Computed values

Calculations on neutral Al(In) in ordered In0.5Al0.5Sb [R3m] (28-atom cell, chemical potentials of the pure elements) with r2SCAN+rVV10 (remark: doubtful: it includes the strain energy of another functional's geometry) yield a defect formation energy of -0.11 eV.
With r2SCAN, we obtain for neutral Va(Zn) in ZnO (36-atom supercell, Zn-rich conditions) a defect formation energy of 6.08 eV.
With HSE03, we obtain for the ordered Zr0.5Ti0.5O2(100) surface [Pmn21] (5.8 Å thick film) a computed electronic band gap of 5.53 eV. Measurements on bulk Zr0.5Ti0.5O2 (alloy, Pbcn) find a band gap of 3.65 eV (diffuse reflectance at room temperature).
Calculations on the FeB-type TiSi(100) surface (9.7 Å thick film) with BLYP yield a work function of 2.52 eV.
Calculations on a sheet of monoclinic GaTe [C2/m] (1 layer) with HSE06@PBE (remark: doubtful: the k-mesh, or the interpolation on it, may be too coarse) yield a valence band maximum below the vacuum level of 5.22 eV. When GaTe (C2/m) is measured, the ionisation energy is 4.95 eV.
With PBE, we obtain for a 2D form of SnTe5 a work function of 4.88 eV.
Calculations on Al(Hg) (next to 3 Se and 1 Te) in ordered HgSe0.5Te0.5 [R3m] (substitution level 1/14) with r2SCAN yield a ΔE_sub of -0.94 eV.
With PBE, we obtain for neutral Ge(C) (site 2 of 5) in Si6C5Ge [P1] (supercell size: 24 atoms) an electronic DOS in a window of about ±0.4 eV centered on the Fermi energy of 0.083 states/eV per atom.
Calculations on SnSi5Ge6 [P3m1] with GFN1-xTB (tight binding) yield a single-crystal elastic constant C33 of 136.1 GPa, a single-crystal elastic constant C44 of 30.06 GPa, a ν_VRH of 0.296 and an empirical-model Hv of 5.122 GPa.
Calculations on neutral Va(Pt) in Ru2Pt [Immm] (supercell size: 27 atoms) with PBEsol yield an electronic DOS in a window of about ±0.4 eV centered on the Fermi energy of 0.957 states/eV per atom.
With r2SCAN, we obtain for neutral H(i) in ordered In0.25Ga0.75N [P3m1] (32-atom cell, chemical potentials of the pure elements) a defect formation energy of 1.79 eV.
With RPBE, we obtain for Au(Zn) in ZnN2O6 [Pa-3] (substitution level 1/4) (remark: doubtful: it includes the strain energy of another functional's geometry) a ΔE_sub of 4.13 eV.